gamma-Si3N4 [Fd-3m] / r²SCAN / E_form: -1.1 eV per atom; vs lab value: formation enthalpy = -776 kJ/mol (powder, oxide melt drop solution calorimetry)
Ba2SbSnP [P21/m] / r²SCAN / E_form: -1.0 eV per atom
Sc5Bi [Cmmm] / WC (remark: doubtful: it includes the strain energy of another functional's geometry) / E_form: -0.3 eV per atom
CsAuZnTe2 [Cmme] / HSE / E_form: -0.7 eV per atom
Sr2Ni2SnGe3 [Cm] / DFT-LDA (remark: doubtful: it includes the strain energy of another functional's geometry) / E_form: -0.6 eV per atom
InSe3 [P1] / PET-OMat-S+D3(BJ) (machine-learned potential) / E_form: -0.3 eV per atom
Nb5Se2 [I4/mmm] / DFT-LDA (remark: doubtful: it includes the strain energy of another functional's geometry) / E_form: -0.5 eV per atom
Sc2Ge2Se5 [Cm] / GGA-PBEsol / E_form: -1.0 eV per atom
Pt2Pd2Sn [C2/m] / GGA-PBEsol / E_form: -0.3 eV per atom
IrCo9 [P-6m2] / optB88-vdW (remark: doubtful: it includes the strain energy of another functional's geometry) / E_form: 0.1 eV per atom
Ti3Pd3GeSi2 [Imm2] / WC (remark: doubtful: it includes the strain energy of another functional's geometry) / E_form: -0.7 eV per atom
CuAgAl2STe3 [P1] / r²SCAN / E_form: -0.5 eV per atom
Y3RhPd2InSn2 [Amm2] / SOGGA (remark: doubtful: it includes the strain energy of another functional's geometry) / E_form: -0.9 eV per atom
Rh4Pt [I4/m] / PET-OMat-S (machine-learned potential) / E_form: 0.0 eV per atom
SrAuP [Pmmm] / GGA-PBEsol / E_form: -0.9 eV per atom
Cr2CoB2 [P4/mbm] / r²SCAN / E_form: -0.3 eV per atom